{"compound": "LaPtI", "space_group": "P-3m1", "system": "+0.75% biaxial strain in the (0001) plane", "method": "r2SCAN+D3(BJ)", "remark": "without LO-TO splitting", "highest Γ-point phonon frequency [cm-1]": 167}
{"compound": "Sc2GaN3", "space_group": "Pmmm", "method": "PET-OMAD-S (machine-learned potential)", "cell volume per atom [Å³ per atom]": 11}
{"compound": "Cu2HgO3", "space_group": "R-3m", "method": "r2SCAN+D3(BJ)-ATM", "ΔEf [eV atom⁻¹]": -0.5}
{"compound": "Li2MgHgF6", "space_group": "R3", "system": "+2% uniaxial strain along [0001]", "method": "M06-2X", "calculated E_gap [eV]": 8.6}
{"compound": "Rb₂NaInF₆", "space_group": "I4/m", "system": "+2.4% (110) biaxial strain", "method": "DFT-HSE06", "calculated direct band gap [eV]": 7.630}
{"compound": "Ge₄SSeTe₂", "space_group": "R3m", "method": "MS2", "calculated E_gap [eV]": 0.4}
{"compound": "Cu₂HgPbTe₄", "space_group": "I-42m", "method": "DFT-PBEsol", "electronic density of states near the Fermi level (within about 0.2 eV) [states/eV per atom]": 0.296, "GH [GPa]": 15.68, "Hill-averaged Young's modulus [GPa]": 42.46, "second-order elastic constant C11 [GPa]": 61.09, "second-order elastic constant C12 [GPa]": 42.22, "second-order elastic constant C13 [GPa]": 41.90}
{"compound": "Ba₂ScRuO₆", "space_group": "Fm-3m", "method": "DFT-PBEsol", "remark": "not the ground state; doubtful: differences from other cells or methods may come from unequal k-meshes, smearings or other settings", "maximum atom-resolved spin moment [Bohr magnetons]": 1.309, "experiment": "ordered moment = 2.04 μB (for Ru, 3 K, neutron powder diffraction)"}
{"compound": "chalcopyrite MgSiAs₂", "space_group": "I-42d", "system": "-1.5% (001) biaxial strain", "method": "DFT-HSE06", "lowest ω_opt(Γ) (< 0 if imaginary) [cm-1]": 81.19}
{"compound": "PtAl₇", "space_group": "C2/m", "method": "DFT-r2SCAN", "electronic density of states near the Fermi level (within about 0.2 eV) [states/eV per atom]": 0.314}
{"compound": "BiCuO₂", "space_group": "P6₃/mmc", "method": "TM", "cell volume per atom [Å³ per atom]": 17}
{"compound": "1T-PdSe₂", "method": "HSE06+D3(BJ)", "electronic density of states near the Fermi level (within about 0.2 eV) [states/eV per atom]": 0.306, "mean Fermi speed [10⁵ m/s]": 5.949}
{"compound": "ZnHfN₂", "space_group": "I-42d", "system": "+0.8% (001) biaxial strain", "method": "DFT-r2SCAN", "unit cell dimension a [Å]": 4.739, "length of lattice vector c [Å]": 9.632, "density [g/cm^3]": 8.349, "average nearest-neighbor distance [Å]": 2.058, "shortest Hf–neighbor distance in the first coordination shell [Å]": 2.052, "longest Hf–neighbour distance in the first coordination sphere [Å]": 2.052}
{"compound": "Ba₂YK₅S₆", "space_group": "C2/m", "method": "DFT-r2SCAN", "bulk elastic modulus [GPa]": 18}
{"compound": "Cd2STe", "space_group": "R-3m", "method": "DFT-HSE06", "electronic density of states near the Fermi level (within about 0.2 eV) [states/eV per atom]": 0.132}
{"compound": "In₃GaP₃As", "space_group": "Cm", "system": "in the unit cell of In₃GaP₃Sb", "method": "DFT-r2SCAN", "remark": "without LO-TO splitting", "highest Γ-point phonon frequency [cm-1]": 322}
{"compound": "In5Al3P8", "space_group": "Cm", "method": "MACE-MPA-0 (machine-learned potential)", "cell volume per atom [Å³ per atom]": 24}
{"compound": "LuHfSbO6", "space_group": "P312", "method": "DD-r2SCANH+SOC", "calculated E_gap [eV]": 6.2}
{"compound": "SrCO₃", "space_group": "R3m", "method": "BEEF-vdW", "bulk elastic modulus [GPa]": 47, "experiment": "SrCO3 (strontianite (aragonite type), Pnma): bulk modulus = 59 GPa (single crystal, 298 K, adiabatic, aggregate from single-crystal stiffnesses, Brillouin spectroscopy)"}
{"compound": "Li₄CuNCl₂", "space_group": "Immm", "method": "DFT-PBEsol", "remark": "doubtful", "static dielectric constant κ": 9}
{"compound": "MgZnS₂", "space_group": "P3m1", "system": "+3% strain along [1-100], no Poisson relaxation", "method": "MS1", "calculated direct band gap [eV]": 2.832}
{"compound": "Nb₂W₂O₁₁", "space_group": "R-3m", "method": "DFT-PBEsol", "calculated direct band gap [eV]": 2.284}
{"compound": "ScMgAu2", "space_group": "P4/mmm", "method": "DFT-r2SCAN", "electronic density of states near the Fermi level (within about 0.2 eV) [states/eV per atom]": 0.471, "orientationally averaged unscreened plasma frequency [eV]": 6.567, "Drude plasma frequency for light polarized in the basal plane [eV]": 6.343, "Drude ħω_p (c-axis component) [eV]": 6.994, "(ρλ)_avg over directions [10⁻¹⁶ Ω m²]": 9.624, "ρλ perpendicular to the c-axis [10⁻¹⁶ Ω m²]": 10.68}
{"compound": "MgO2", "space_group": "Cmcm", "method": "DFT-HSE06", "calculated direct band gap [eV]": 5.018, "experiment": "MgO2 (Pa-3): optical gap = 4.41 eV (nanostructure, UV-Vis absorption)"}
{"compound": "NbPd₂", "space_group": "Cmcm", "system": "in the unit cell of NbNi₂", "method": "DFT-r2SCAN", "λe-ph": 0.452, "electronic mean free path at T = 300 K [nm]": 5.857}
{"compound": "CdSnSb₂", "space_group": "I-42d", "method": "r2SCAN+rVV10", "cell volume per atom [Å³ per atom]": 34}
{"compound": "Al₂SeSCl₂", "space_group": "P-1", "method": "DFT (LDA)", "remark": "doubtful", "effective mass of electrons [m_0]": 0.43}
{"compound": "LiLuS₂", "space_group": "R-3m", "method": "DFT-r2SCAN", "effective mass of electrons [m_0]": 0.44}
{"compound": "W2Co3Al", "space_group": "Cmmm", "system": "-1.2% biaxial strain in the (001) plane", "method": "DFT-r2SCAN", "cell volume per atom [Å³ per atom]": 12}
{"compound": "Cu₂ScGaSe₄", "space_group": "I-42m", "method": "HSEsol", "calculated E_gap [eV]": 1.9}
{"compound": "Sb4AlN5", "space_group": "I-4m2", "method": "DFT-HSE06", "electronic density of states near the Fermi level (within about 0.2 eV) [states/eV per atom]": 0.307}
{"compound": "Ti₃HfC₂N₂", "space_group": "Cmmm", "system": "in the unit cell of Ti₃NbC₂N₂", "method": "r2SCAN-L", "electronic density of states near the Fermi level (within about 0.2 eV) [states/eV per atom]": 0.321}